DFT results

HSE06 gives Nb2WRh3Al6 [Cmmm, orthorhombic] a calculated band gap of 0.00 eV.
LDA gives NpPd2Ge2 (100) [I4/mmm, tetragonal] (4.1 Å film) a calculated band gap of 0.00 eV.
HSE06 predicts that an isolated sheet of MnAsS4 [C2/m, monoclinic] (1 layer) has a calculated band gap of 0.00 eV.
HSE06 gives Ag2Cu5 [I4/mmm] a calculated band gap of 0.00 eV.
HSEsol gives CaZn (11-20) [R-3m, rhombohedral] (6.5 Å film) a calculated band gap of 0.00 eV.
HSE06 predicts that SrMgLaIn (110) [P4mm, tetragonal] (13.9 Å film) has a calculated band gap of 0.00 eV.
rSCAN predicts that tetragonal YNbO4 [I41/a] has a calculated band gap of 4.38 eV. As measured, YNbO4 (monoclinic fergusonite, C2/c) has a band gap of 4.55 eV (powder, UV-vis diffuse reflectance).
SG4 gives ZrNiSi2 (100) [Cmcm, orthorhombic] (9.2 Å film) a calculated band gap of 0.00 eV.
PBEsol+DMFT predicts that InMnF3 [Ama2, orthorhombic] (remark: not the ground state) has a calculated band gap of 3.18 eV.
HSE06 predicts that Ca2PdAl3 (10-10) [P6_3/mmc, hexagonal] (9.7 Å film) has a calculated band gap of 0.00 eV.
HSE06 predicts that BaSrSnS4 [P2_1/m, monoclinic] has a calculated band gap of 3.41 eV.
PBEsol gives the (100) surface of CoNiCu [P4/nmm] (4.9 Å film) a calculated band gap of 0.00 eV.